DFT results

1. orthorhombic calcium disulfide (No. 63): HISS calculated lowest direct bandgap 3.432 eV, hole effective mass (harmonic mean over directions) 0.554 mₑ
2. orthorhombic B$_3$NP$_2$ (No. 44), under uniaxial strain of +1.5% in the [010] direction: HSE calculated lowest direct bandgap 1.980 eV
3. orthorhombic strontium indate (No. 62), (010) plane strained biaxially by -1%: HSE calculated lowest direct bandgap 3.588 eV [lab value: unstrained SrIn2O4 (tunnel structure, Pnma): band gap = 3.6 eV]
4. orthorhombic TaSc$_3$O$_7$ (No. 20): GW (G₀W₀@PBEsol) calculated lowest direct bandgap 5.278 eV
5. Cu2HgSnSTe2Se (Cm): HSE (remark: doubtful) calculated lowest direct bandgap 0.309 eV
6. tetragonal SnGaLiS$_4$ (No. 82): RS-DDH calculated lowest direct bandgap 3.751 eV
7. BaSrAl4S4Se4 (C222), at 4 GPa: BEEF-vdW calculated lowest direct bandgap 3.487 eV
8. Cu2GaBSe4 (I-4): HSE calculated lowest direct bandgap 2.120 eV, hole effective mass (harmonic mean over directions) 0.450 mₑ
9. monoclinic Sn$_3$Cd$_2$O$_8$ (No. 12), 4.5 GPa: r2SCAN0 calculated lowest direct bandgap 4.378 eV
10. monoclinic ThCdK$_2$Te$_4$ (No. 10): HSE calculated lowest direct bandgap 1.744 eV
11. orthorhombic iodine monofluoride (No. 63): r2SCAN+D3(BJ) calculated lowest direct bandgap 0.958 eV
12. HfSnO4 (Cmmm), at 9 GPa: GGA-PBEsol calculated lowest direct bandgap 2.598 eV
13. Ag2ZnSiS4 (I-4): HISS calculated lowest direct bandgap 3.603 eV, hole effective mass (harmonic mean over directions) 0.901 mₑ [lab value: Ag2ZnSiS4 (Pc): optical gap = 3.28 eV]
14. orthorhombic tantalum pentoxide (No. 59), +3% strain along the [010] axis, no transverse cell relaxation: MN15 calculated lowest direct bandgap 5.889 eV [lab value: unstrained Ta2O5 (Amm2): band gap = 4.0 eV (powder, diffuse reflectance)]
15. Ge3Si (P3m1): r²SCAN calculated lowest direct bandgap 0.415 eV
16. monoclinic AlBaSiN$_3$ (No. 4): HSE calculated lowest direct bandgap 4.375 eV
17. NaS (C2/m): LC-ωPBE calculated lowest direct bandgap 7.963 eV
18. orthorhombic Al$_3$PAsSb (No. 20), 4.5 GPa: r²SCAN calculated lowest direct bandgap 1.457 eV
19. hexagonal BeNaAs (No. 187): mBEEF calculated lowest direct bandgap 2.010 eV
20. tetragonal ordered Mg$_{0.2}$Zn$_{0.8}$O (No. 139), (100) plane strained biaxially by -0.75%: GW (G₀W₀@r2SCAN) calculated lowest direct bandgap 4.283 eV [lab value: Mg0.2Zn0.8O (alloy, Fm-3m): smallest direct gap = 4.73 eV (film, abstract says band gap)]
21. orthorhombic Al$_2$GaYN$_4$ (No. 25), lattice parameters set to ScGaAl$_2$N$_4$ values: r²SCAN calculated lowest direct bandgap 3.014 eV
22. orthorhombic FeSeS (No. 31): RS-DDH calculated lowest direct bandgap 1.680 eV
23. Mg2STe (R3m): MVS calculated lowest direct bandgap 2.633 eV
24. triclinic Tl$_2$MgCaBrCl$_5$ (No. 1): DD-r2SCANH calculated lowest direct bandgap 5.811 eV